Computed values

Calculations on CaH2 (Fm-3m) with r²SCAN+rVV10 yield an atomic volume of 13.1 Å³/atom. In the lab, CaH2 (Pnma) shows a volume of 11.98 Å³/atom (diffraction).
Calculations on CsLu3O5 (Pmmm) with r²SCAN+rVV10 yield a computed E_gap of 4.25 eV.
Calculations on TiF3 (Pm-3m) with DFT (r2SCAN) yield a largest atom-resolved magnetic moment of 0.73 μ_B, a volume magnetization μ0M of 0.19 T, an absolute spin polarisation at the Fermi level of 100 % and a lowest energy among non-FM spin configurations, referenced to FM of 40 meV per magnetic atom.
With r²SCAN+rVV10, we obtain for tetragonal RbAuBrCl2 (P4/m) an enthalpy of formation of -1.15 eV per atom.
Calculations on orthorhombic NiTa2S5 (Cmcm) with hybrid DFT (HSE06) yield a computed smallest direct gap of 0.43 eV. In the lab, it shows a band gap of 0.27 eV (orthorhombic layered Cmcm, single crystal, infrared spectroscopy).
With r²SCAN+U, we obtain for monoclinic MnV2O5 (Cc) a theoretical density of 4.68 g/cm^3 and a ΔE vs. competing phases of 38 meV per atom.
Calculations on triclinic cesium lead trichloride (P-1) with r²SCAN+rVV10 yield a theoretical density of 4.38 g/cm^3, a ΔE vs. competing phases of 35 meV per atom and a cohesive energy of 3.36 eV per atom. Experiment gives CsPbCl3 (cubic perovskite, Pm-3m) a density of 4.168 g/cm³ (323 K, X-ray density).
Calculations on rhombohedral InPaF6 (R-3m) with DFT (r2SCAN) yield a theoretical density of 5.11 g/cm^3 and a cohesive energy of 5.21 eV per atom.
With DFT (r2SCAN), we obtain for hexagonal GdVB4 (P6/mmm) a K0 of 213 GPa.
With DFT (PBE), we obtain for orthorhombic ScZrCo2Ga2 (Pmn2_1) an atomic volume of 15.6 Å³/atom.
With DFT (PBE), we obtain for tetragonal RbLiMgS2 (I-4m2) an enthalpy of formation of -1.37 eV per atom.
With PBEsol+DMFT at 600 K, paramagnetic, we obtain for cubic Sr2MnCrO6 (Fm-3m) (double counting: following, kelvin: 600) a paramagnetic DFT+DMFT gap of 0.0 eV, a DMFT long-time local moment along one axis in the paramagnetic state, maximum over sites of 2.8 μ_B and a maximum instantaneous local moment along a single axis (DMFT) of 3.06 μ_B.
Calculations on orthorhombic BiCuSBr2 (Cmcm) with r²SCAN+rVV10 yield an atomic volume of 23.4 Å³/atom.
Calculations on Li3SbS4 (I-42m) with DFT (r2SCAN) yield an atomic volume of 21.8 Å³/atom.
Calculations on cubic CsAu2Tl (Fm-3m) with DFT (r2SCAN) yield an enthalpy of formation of -0.01 eV per atom.
Calculations on triclinic KVMoCl6 (P1) with r²SCAN+U+rVV10 yield a net magnetic moment μ of 0.67 Bohr magnetons per atom.
Calculations on Cr6IrSi (Pm-3) with DFT (PBE) yield a theoretical density of 9.17 g/cm^3, a ΔE vs. competing phases of 16 meV per atom, a cohesive energy of 4.79 eV per atom and a DOS(EF) of 0.83 per eV per atom.
With DFT (r2SCAN), we obtain for Ho4OsCu3 (Im-3m) (remark: 4f levels left out) a computed E_gap of 0.00 eV.
Calculations on rhombohedral tungsten sulfoselenide (R3m) with r²SCAN+rVV10 (remark: without LO-TO splitting) yield an ω_max(Γ) of 426 cm⁻¹. Experimentally, WSeS (Janus 2H-type monolayer, P3m1) has a highest zone-centre phonon of 423 cm⁻¹ (monolayer, 10 K, Raman).
Calculations on tetragonal CsAgCl2 (P4/mbm) with DFT (r2SCAN) yield a computed E_gap of 2.60 eV. When CsAgCl2 (Cmcm) is measured, the optical gap is 4.38 eV (powder, indirect, microcrystals grown with NaCl additive (Na/Ag = 0.5), Tauc plot).
Calculations on hexagonal LuAP (P6_3/mmc) with hybrid DFT (HSE06) yield a computed E_gap of 5.30 eV.
With DFT (r2SCAN), we obtain for ScCo2As (Fm-3m) an enthalpy of formation of -0.40 eV per atom.
Calculations on tetragonal RbDySe4 (P4/nbm) with DFT (r2SCAN) (remark: 4f moments left out) yield a net magnetic moment μ of 0.00 Bohr magnetons per atom.
With hybrid DFT (HSE06), we obtain for orthorhombic BaZn2Sb2 (Pnma) a computed E_gap of 0.22 eV.